First-principles data

formula	symmetry	system	functional	remark	result	measured
Cs2Mg2SbBi	P4mm	-	r2SCAN+rVV10	doubtful: it includes the strain energy of another functional's geometry	heat of formation -0.68 eV per atom	-
Ti3Ru2Ga	P4/mmm, no. 123	-	GGA-PBEsol	-	heat of formation -0.63 eV per atom	-
RaNiBr6	R-3m, no. 166	-	r2SCAN meta-GGA	-	lattice parameter a 9.988 angstrom; unit-cell parameter c 8.325 angstrom; ρ_calc 5.293 g/cm^3; average distance from each atom to its closest neighbor 2.536 angstrom	-
BaPbSO6	P312, no. 149	-	vdW-DF2	-	volume 15.9 Å^3/atom	-
Bi2ScAlO6	R3, no. 146	-	HSE06 hybrid DFT	-	computed E_g 4.15 eV	-
HfVCN	P-6m2	-	revTPSS	-	computed E_g 0.00 eV	-
Pb4PBiO	I4mm, no. 107	-	LAK	-	density of electronic states g(E) within roughly 0.2 eV on either side of the Fermi level 0.099 states/eV per atom	-
V4Fe5CoAl2	I4/mmm	-	MACE-MPA-0 (machine-learned potential)	-	heat of formation -0.25 eV per atom	-
HfMoC	P31m, no. 157	-	GGA-PBEsol	-	heat of formation -0.49 eV per atom	-
cubic Mn2FeGa	-	biaxially strained by -3% in the (001) plane	GGA-PBEsol	doubtful	density of electronic states g(E) within roughly 0.2 eV on either side of the Fermi level 0.927 states/eV per atom; average Fermi velocity 1.388 10⁵ m/s; spin polarisation in the vicinity of the Fermi level 85.09 %; largest atomic spin magnetic moment 2.491 μ_B; elastic strain energy 9.447 meV/atom; mean in-plane stress (negative in compression) -4.503 GPa	-
ordered Mg0.5Zn0.5O	P-4m2, no. 115	-1% uniaxial strain parallel to [001]	B3LYP	-	computed E_g 4.11 eV	Mg0.5Zn0.5O (alloy, P63mc): band gap = 4.5 eV (film)
Zn3S2Te	P3m1, no. 156	-	r2SCAN meta-GGA	-	computed lowest direct bandgap 0.756 eV	-
Zn3Al5	Cmmm, no. 65	-	HSE06 hybrid DFT	-	incompressibility 78 GPa	-
CsCu2BiCl6	R-3, no. 148	-2% uniaxial strain parallel to [0001]	r2SCAN meta-GGA	-	lattice parameter a 6.931 angstrom; unit-cell parameter c 23.90 angstrom; ρ_calc 3.414 g/cm^3; average distance from each atom to its closest neighbor 2.397 angstrom; shortest Cu nearest-neighbour distance 2.220 angstrom; maximum distance from Cu to its first-shell neighbors 2.220 angstrom	-
HfPd5	Cmmm	on the lattice of TiPd5	GGA-PBEsol	-	density of electronic states g(E) within roughly 0.2 eV on either side of the Fermi level 0.424 states/eV per atom	-
KBeAs	P-6m2	-	r2SCAN meta-GGA	-	electron band mass 0.49 mₑ	-
La2Y2O4TeSe	Amm2	-2% biaxial strain in the (001) plane	GGA-PBEsol	without LO-TO splitting	highest Γ-point phonon frequency 595 cm⁻¹	-
δ-Pd2Al3	P-3m1	+1% biaxial strain in the (11-20) plane	MVS	-	density of electronic states g(E) within roughly 0.2 eV on either side of the Fermi level 0.221 states/eV per atom	-
Ca2Ir2AlSi	P4mm	-	GGA-PBEsol	-	single-crystal elastic constant C33 81.26 GPa; single-crystal elastic constant C44 36.86 GPa; direction-averaged ω_p 3.249 eV; intraband plasma frequency ω_p (E ∥ ab) 3.280 eV; ħω_p,c 3.186 eV; ⟨ρλ⟩ (orientational average) 20.05 10⁻¹⁶ Ω m²	-
Zr6PtAg	Pm-3, no. 200	-	TM	-	heat of formation -0.26 eV per atom	-
WPtRh	I4mm	-	MACE-MPA-0 (machine-learned potential)	-	heat of formation -0.27 eV per atom	-
Mg2Au4Se3S5	P1, no. 1	-	HSE06 hybrid DFT	-	computed E_g 1.13 eV	-
ZrS	P4/nmm, no. 129	biaxially strained by +0.8% in the (110) plane	HSE12s	-	density of electronic states g(E) within roughly 0.2 eV on either side of the Fermi level 0.576 states/eV per atom	-
RuIr2	P-3m1, no. 164	-	r2SCAN meta-GGA	-	volume 14.1 Å^3/atom	-
TiV2Mo	Fm-3m	-	r2SCAN meta-GGA	-	ρ_calc 6.958 g/cm^3; average distance from each atom to its closest neighbor 2.670 angstrom; lattice parameter a 6.167 angstrom; V-site bond length averaged over the 8 nearest neighbours 2.670 angstrom	-
Cd3Zn4Te7	R3m, no. 160	-	mBEEF	doubtful: it includes the strain energy of another functional's geometry	heat of formation -0.52 eV per atom	-
Cu2TeI3Br3	P1	-	PBEsol+D3(BJ)	doubtful: this method may have relaxed the cell to another structure than the given one	orientationally averaged effective hole mass (harmonic average) 0.604 mₑ	-
RuIr5	Cmmm, no. 65	biaxially strained by +1% in the (001) plane	MS1	-	density of electronic states g(E) within roughly 0.2 eV on either side of the Fermi level 0.848 states/eV per atom	-
Sr4S2BrCl3	Cm	-	PET-MAD-S 1.6 (machine-learned potential)	-	Voigt–Reuss–Hill shear modulus 12.39 GPa; Young's modulus E in the Hill approximation 30.91 GPa; Poisson's ratio (Voigt–Reuss–Hill average) 0.247; longitudinal wave speed c_L in a polycrystal 3.390 km s⁻¹; transverse elastic wave velocity in the polycrystal 1.965 km s⁻¹; Debye temperature (elastic) 206.5 K	-
AlB3P2As2	Cmm2	-	GFN1-xTB (tight binding)	-	volume 14.7 Å^3/atom	-
BaTeSe2	P4mm, no. 99	biaxially strained by -1% in the (001) plane	BEEF-vdW	-	volume 32.3 Å^3/atom	-
ZnY2	P4/mmm, no. 123	-	r2SCAN meta-GGA	-	ρ × λ parallel to the c axis 31.69 10⁻¹⁶ Ω m²	-